{"compound": "TaWMo", "space_group": "P3m1, #156", "method": "DFT-PBEsol", "remark": "doubtful: it includes the strain energy of another functional's geometry", "formation energy from the elements [eV per atom]": -0.08}
{"compound": "GeSc2Te4", "space_group": "I-4m2, #119", "method": "DFT (LDA)", "formation energy from the elements [eV per atom]": -0.85}
{"compound": "CuIrO3", "space_group": "R-3c, #167", "method": "DFT-r2SCAN", "remark": "doubtful: it includes the strain energy of another functional's geometry", "formation energy from the elements [eV per atom]": -0.68}
{"compound": "Ta2PdS6", "space_group": "C2/m, #12", "system": "two-dimensional structure, 1L", "method": "PET-MAD-S 1.6 (machine-learned potential)", "remark": "doubtful: it includes the strain energy of another functional's geometry", "formation energy from the elements [eV per atom]": -0.99}
{"compound": "As4S4TeSe", "space_group": "Imm2, #44", "method": "r²SCAN+D3(BJ)", "formation energy from the elements [eV per atom]": -0.02}
{"compound": "CuPt-ordered InGaSb2", "space_group": "R3m", "method": "DFT-PBE", "remark": "doubtful: it includes the strain energy of another functional's geometry", "formation energy from the elements [eV per atom]": -0.11}
{"compound": "Ir4Ni3PdGe3Si5", "space_group": "Pm, #6", "method": "DFT-PBEsol", "formation energy from the elements [eV per atom]": -0.56}
{"compound": "HfSnS2Se2", "space_group": "Pm, #6", "system": "two-dimensional structure, 1L", "method": "DFT-PBE", "remark": "doubtful: it includes the strain energy of another functional's geometry", "formation energy from the elements [eV per atom]": -0.86}
{"compound": "LuBiV2O8", "space_group": "I-4, #82", "method": "DFT-PBEsol", "formation energy from the elements [eV per atom]": -2.54}
{"compound": "SnSi2O6", "space_group": "C2", "method": "DFT-r2SCAN", "formation energy from the elements [eV per atom]": -2.49}
{"compound": "Ga2Al2SiO8", "space_group": "Cm, #8", "method": "DFT-PBEsol", "remark": "doubtful: it includes the strain energy of another functional's geometry", "formation energy from the elements [eV per atom]": -2.49}
{"compound": "HfZrSiO6", "space_group": "P1", "method": "DFT-PBEsol", "formation energy from the elements [eV per atom]": -3.13}
{"compound": "beta-platinous iodide", "space_group": "P2_1/c, #14", "experiment": "PtI2 (phase not stated): formation enthalpy -17 kJ/mol (298.15 K)", "method": "MACE-MPA-0+D3(BJ) (machine-learned potential)", "formation energy from the elements [eV per atom]": -0.43}
{"compound": "β-Si3N4", "space_group": "P63/m", "experiment": "formation enthalpy -828 kJ/mol (powder, 298.15 K, fluorine combustion calorimetry)", "method": "PBE+D3(BJ)", "formation energy from the elements [eV per atom]": -1.20}
{"compound": "In2Ga2TeSe3", "system": "two-dimensional structure", "method": "DFT-PBE", "remark": "doubtful: it includes the strain energy of another functional's geometry", "formation energy from the elements [eV per atom]": -0.46}
{"compound": "NbMoS4", "space_group": "Pmma", "method": "PBE+D3(BJ)", "formation energy from the elements [eV per atom]": -1.08}
{"compound": "SnSiO4", "space_group": "P2_1, #4", "method": "BLYP", "remark": "doubtful: it relaxed to a cell whose proportions differ from the given one's by over 8%", "formation energy from the elements [eV per atom]": -1.94}
{"compound": "Ag3LiS2", "space_group": "Ibam, #72", "method": "PET-OMat-S (machine-learned potential)", "formation energy from the elements [eV per atom]": -0.42}
{"compound": "Pt2STe", "space_group": "R3m, #160", "method": "DFT (LDA)", "remark": "doubtful: it includes the strain energy of another functional's geometry", "formation energy from the elements [eV per atom]": -0.35}
{"compound": "monoclinic caustic soda", "experiment": "NaOH (Cmcm): formation enthalpy -425.61 kJ/mol (298.15 K)", "method": "DFT-r2SCAN", "formation energy from the elements [eV per atom]": -1.43}
{"compound": "Sc2BiSbSe4Te2", "space_group": "Cm, #8", "method": "PET-OMat-S+D3(BJ) (machine-learned potential)", "formation energy from the elements [eV per atom]": -0.94}
{"compound": "ScAl2InN4", "space_group": "Cm, #8", "method": "PET-OMat-S (machine-learned potential)", "formation energy from the elements [eV per atom]": -0.91}
{"compound": "KCl (muriate of potash)", "experiment": "formation enthalpy -436 kJ/mol (standard enthalpy)", "method": "SevenNet-l3i5 (machine-learned potential)", "formation energy from the elements [eV per atom]": -2.01}
{"compound": "W2MoS3Se3", "space_group": "Cm, #8", "method": "vdW-DF2", "formation energy from the elements [eV per atom]": -0.69}